Simulation summary

- ordered GaP0.5As0.5 (Cm, #8): DFT-HSE06 calculated electronic band gap 1.66 eV; vs experiment: GaP0.5As0.5 (alloy, F-43m): band gap = 2.05 eV
- ordered SnSe0.5Te1.5 (P3m1, #156): optB88-vdW density of electronic states g(E) within roughly 0.2 eV on either side of the Fermi level 0.548 states/eV per atom
- IrNiSi (Amm2): DFT-PBEsol crystal density 12.24 g/cm^3, average distance from each atom to its closest neighbor 2.323 Å, length of lattice vector a 3.510 Å, lattice constant b 10.66 Å, lattice constant c 6.069 Å, average distance from the Ir site to the atoms in its nearest-neighbour shell 2.582 Å
- B2 NiAl: DFT-PBE C44 118.5 GPa, ν_H 0.300, polycrystalline longitudinal sound velocity 6.550 km s⁻¹, v_t (polycrystal) 3.499 km s⁻¹, Debye temperature Θ_D from the average sound velocity 506.6 K; vs experiment: C44 = 116 GPa, Poisson's ratio = 0.313 (298 K)